HSE06@PBE run on alpha-tellurium dioxide finished: calculated width of the largest electronic gap close to EF = 3.827 eV, calculated highest occupied to lowest unoccupied eigenvalue gap = 3.827 eV [experiment: band gap = 3.69 eV (powder, 295 K, diffuse reflectance)]
PBE0@PBE run on GaAlAsSb (Pm), neutral As-on-Sb antisite (site 3 of 4), 32-atom cell finished: calculated width of the largest electronic gap close to EF = 1.369 eV, calculated highest occupied to lowest unoccupied eigenvalue gap = 1.369 eV